Calculated properties

MnFeIr4Co2 [Pmmm], 2 + 2 superlattice
functional: PBEsol+DMFT
remark: not the ground state
computed VBM–CBM gap: 0.00 eV

FeIr2Co [P4/mmm]
functional: DFT (PBEsol)
computed VBM–CBM gap: 0.00 eV

ordered Ta0.5Nb0.5S2 [P3m1], 2 + 2 superlattice
functional: HSE06+D3(BJ)
computed VBM–CBM gap: 0.00 eV

ordered Sr2Ag2As0.5P0.5Bi [P3m1], 1 + 1 superlattice
functional: hybrid DFT (HSE06)
computed VBM–CBM gap: 0.00 eV

ordered Mg0.5Zn0.5O [P4/nmm], 2 + 2 superlattice
functional: DFT (r2SCAN)
computed VBM–CBM gap: 2.71 eV
expt.: Mg0.5Zn0.5O (alloy, P63mc): band gap 4.5 eV (film)

TaSbRh6 [P4/mmm], 1 + 1 superlattice
functional: HISS
computed VBM–CBM gap: 0.00 eV

LaVN2 [P4/mmm]
functional: DFT (LDA)
computed VBM–CBM gap: 0.00 eV

RhAuCd2In2 [P4mm], 1 + 1 superlattice
functional: r2SCAN+SOC
computed VBM–CBM gap: 0.00 eV

HfMn2Co2Zn [P-4m2], 2 + 2 superlattice
functional: DFT (r2SCAN)
computed VBM–CBM gap: 0.00 eV

GeS2 [P21/c]
functional: HSE06+D3
computed VBM–CBM gap: 3.71 eV
expt.: GeS2 (amorphous): optical gap 3.2 eV (298 K, approximate)

ordered LaPdGa2Si0.5Ge0.5 [Pmn2_1], 2 + 2 superlattice
functional: DFT (r2SCAN)
computed VBM–CBM gap: 0.00 eV

NiPtO4 [P-3m1], 4 + 4 superlattice
functional: hybrid DFT (HSE06)
computed VBM–CBM gap: 1.28 eV